DFT results

When GaSCl in Amm2, #38 (biaxial ε<sub>∥</sub> = -0.75%, (001) plane) is calculated with PET-OMAD-S+D3(BJ) (machine-learned potential) (remark: doubtful: it relaxed to a cell whose proportions differ from the given one's by over 8%), the volume is 23.1 Å³/atom.
When NbW2Co4 in I4mm is calculated with PET-OMat-S (machine-learned potential), the volume is 13.4 Å³/atom.
When B<sub>2</sub>Br<sub>3</sub>I<sub>3</sub> in Pm, #6 (under 6 GPa) is calculated with BLYP+D3(BJ), the volume is 25.4 Å³/atom.
When zinc carbodiimide in R-3m, #166 is calculated with rev-vdW-DF2, the density is 4.090 g/cm³, the mean distance to the nearest neighbour is 1.471 Å, the lattice constant a is 3.245 Å, the lattice constant c is 14.07 Å and the mean distance from the Zn site to its 2 nearest neighbours is 2.178 Å.
When Au<sub>5</sub>In in P-62m, #189 is calculated with r²SCAN, the density of states within about 0.2 eV of the Fermi level is 0.286 states/eV per atom.
We ran r2SCAN-L on Rh<sub>8</sub>Au in I4/mmm, #139 (biaxial ε<sub>∥</sub> = -3%, (001) plane) and found that its calculated band gap is 0.00 eV.
When YAlCO in R-3m, #166 (-1.6% strain applied along the [11-20] axis) is calculated with vdW-DF-C09 (remark: doubtful), the mean electron mass is 0.36 m_e.
We ran rigid-ion Morse (force field) on Al<sub>2</sub>Ge<sub>2</sub>O<sub>7</sub> in C2/m, #12 (under 9 GPa) and found that its volume is 10.3 Å³/atom. As measured, Al2Ge2O7 (C2/c) at ambient pressure has a volume of 11.39 Å³/atom (diffraction).
When HfAuAg in I4mm, #107 is calculated with HSE, the density of states within about 0.2 eV of the Fermi level is 0.318 states/eV per atom and the mean Fermi velocity is 2.289 10⁵ m/s.
When Ba<sub>2</sub>PtCuSb<sub>2</sub> in P-6m2, #187 is calculated with GGA-PBEsol, the elastic constant C33 is 73.46 GPa, the elastic constant C44 is 27.06 GPa, the Poisson's ratio (Hill average) is 0.293, the longitudinal speed of sound in a polycrystal is 3.547 km/s, the transverse speed of sound in a polycrystal is 1.918 km/s and the elastic Debye temperature is 208.6 K.
When CrRhGa in P3m1, #156 is calculated with r2SCAN+SOC, the density of states within about 0.2 eV of the Fermi level is 0.606 states/eV per atom, the largest spin moment on one atom is 3.396 μB and the largest orbital moment on one atom, in size is 0.012 μB.
We ran GGA-PBEsol on In<sub>5</sub>GaTe<sub>8</sub> in I-4, #82 and found that its density of states within about 0.4 eV of the Fermi level is 0.281 states/eV per atom.
When C<sub>4</sub>H<sub>3</sub>N<sub>3</sub> in Pc, #7 is calculated with HSE06+D3, the longest distance from H to its first shell of neighbours is 1.077 Å.
We ran r2SCAN+D3(BJ) on V<sub>3</sub>Se<sub>2</sub>Te<sub>4</sub> in P3m1, #156 (moments aligned ferromagnetically) and found that its energy of formation is -0.51 eV/atom.
We ran GGA-PBEsol on rubidium hydroselenide in P2<sub>1</sub>/m, #11 and found that its transverse speed of sound in a polycrystal is 1.042 km/s and its elastic Debye temperature is 114.9 K.
We ran PET-OMat-S (machine-learned potential) on Fe<sub>2</sub>Co<sub>3</sub>Pt in P-3m1, #164 and found that its shear modulus (Hill average) is 68.07 GPa, its Young's modulus (Hill average) is 181.5 GPa, its elastic constant C11 is 320.1 GPa, its elastic constant C12 is 139.5 GPa, its elastic constant C13 is 89.12 GPa and its elastic constant C33 is 355.6 GPa.